## ordered SnS0.375Se0.375Te0.25 (Pm), +1.5% uniaxial deformation along [100]
rev-vdW-DF2 results
mean atomic volume: 28.1 Å³/atom

## MgAg6P4 (P-6m2)
revPBE results
remark: doubtful: it includes the strain energy of another functional's geometry
E_form: 0.18 eV atom⁻¹

## SrCoSi2 (I4/mmm), at 4 gigapascals
DFT (LDA) results
average DOS within approximately ±0.2 eV of the Fermi level: 0.447 states/eV per atom

## ordered Hf0.5Ti0.5GeO4 (C2/m), (010) in-plane biaxial strain of -2%
GLLB-SC results
average electron effective mass: 0.57 m_0

## AgAl5 (P2/m)
DFT-PBE results
density: 4.016 g/cc
average nearest-neighbor distance: 2.828 angstrom
cell length a: 4.962 angstrom
unit-cell parameter b: 2.917 angstrom
c lattice constant: 6.936 angstrom
β (conventional cell): 90.15 °

## Mg2AgSn2 (I41/amd)
DFT-PBEsol results
density: 5.672 g/cc
average nearest-neighbor distance: 2.812 angstrom
cell length a: 4.691 angstrom
c lattice constant: 20.96 angstrom
average distance from the Mg site to its 12 nearest neighbors: 3.209 angstrom

## GeSiN2O (P21), (100) in-plane biaxial strain of +1.5%
DFT-PBE results
first-shell Ge bond distance (max.): 1.856 angstrom
strain component in the direction normal to (100): -0.808 %

## B1 aluminum nitride
DFT-PBEsol results
mean atomic volume: 8.3 Å³/atom
measured: AlN (P63mc): volume = 10.43 Å³/atom (diffraction)

## 4H-silicon carbide, P63mc starting geometry
MEAM (force field) results
C44: 107.0 GPa
VRH Poisson's ratio: 0.248
empirically predicted hardness HV: 21.01 GPa
longitudinal wave velocity of the polycrystalline aggregate: 11.36 km s⁻¹
transverse sound velocity vt of the polycrystalline aggregate: 6.577 km s⁻¹
elastic-constant Debye temperature TD: 997.2 K
measured: C44 = 163 GPa (4H, 300 K), Poisson's ratio = 0.1488 (α (4H reflection used), ceramic, hot isostatically pressed, ground lengthwise, from 4H (2 0 10) reflection, X-ray elastic constants), Knoop hardness = 23.98 GPa (4-layer polytype, ceramic, 300 g load, mixed 4H/6H, powder with 1.69 wt% O), longitudinal speed of sound = 13.5 km/s (4H), Debye temperature = 1300 K (4H, 300 K); SiC (phase not stated): transverse speed of sound = 7640 m/s (ceramic, density 3.1 g/cm3, acoustic microscopy pulse echo)

## AlSb (F-43m), -3.6% biaxial strain in the (001) plane
DFT-r2SCAN results
mean atomic volume: 28.4 Å³/atom
measured: unstrained AlSb (F-43m): volume = 28.86 Å³/atom (diffraction)

## ordered HfS1.5Se0.5, atomically thin sheet
DFT-PBEsol results
ionization potential: 5.93 eV

## GeSnO3 (Amm2)
HSE03 results
calculated smallest valence-to-conduction band gap at the same k-point: 3.255 eV